Computed values

thortveitite-type erbium disilicate by r2SCAN meta-GGA → mean atomic volume 12.7 Å^3/atom; vs expt.: Er2Si2O7 (P21/c): volume = 12.69 Å³/atom (diffraction)
MnFeIr$_4$ [P4/mmm, #123] by r2SCAN meta-GGA → formation energy from the elements -0.19 eV/atom
BrCl$_3$O [P2$_1$, #4] by rev-vdW-DF2 → mean atomic volume 25.8 Å^3/atom
Na$_2$BaW$_2$O$_8$ [R$\bar{3}$, #148] by HSE06 hybrid DFT → calculated smallest direct band-gap energy E$_g$,dir 6.86 eV
(NH4)2HAsO4 [P21/c] by r2SCAN+rVV10 → mean atomic volume 8.7 Å^3/atom; vs expt.: volume = 9.01 Å³/atom (293 K, diffraction)
As2Te2Se [R3m] by r2SCAN+D4 → formation energy from the elements 0.00 eV/atom
EuAuGe [P6$_3$/mmc, #194] by r2SCAN meta-GGA → incompressibility 65 GPa
TlMo$_3$Te$_3$ [P6$_3$/m, #176] by r2SCAN meta-GGA → formation energy from the elements -0.36 eV/atom
CsHg4Cl5 [I4/mmm] by DFT (PBE) → calculated band gap 0.84 eV
CsCu2NbS4 [Ama2] by DFT (PBE) → formation energy from the elements -0.90 eV/atom
Tm$_3$SiN [Imma, #74] by r2SCAN meta-GGA → mass per unit volume 9.40 g/cm^3, density of states at the Fermi level 0.664 per eV per atom
LiLuO2 [Pnma] by HSE06 hybrid DFT → calculated band gap 6.12 eV
Na2CuMnO4 [C2/m] by r2SCAN+U → mean atomic volume 10.2 Å^3/atom
AlCrF5 [C2/c] by r2SCAN+U (remark: the magnetic order is undecided) → site magnetic moment (max.) 3.10 μB, J$_s$ 0.55 T, FM stabilisation energy against the most favourable competing order 0.0 meV per magnetic atom
CuMoSe$_2$ [Cm, #8] by r2SCAN meta-GGA → mass per unit volume 7.07 g/cm^3, E$_{compound}$ − E$_{competing}$ phases 202 meV/atom, crystal binding energy relative to isolated atoms 4.00 eV/atom
La$_2$GdN$_3$ [P$\bar{3}$m1, #164] by r2SCAN meta-GGA → net magnetic moment μ 1.17 μB/atom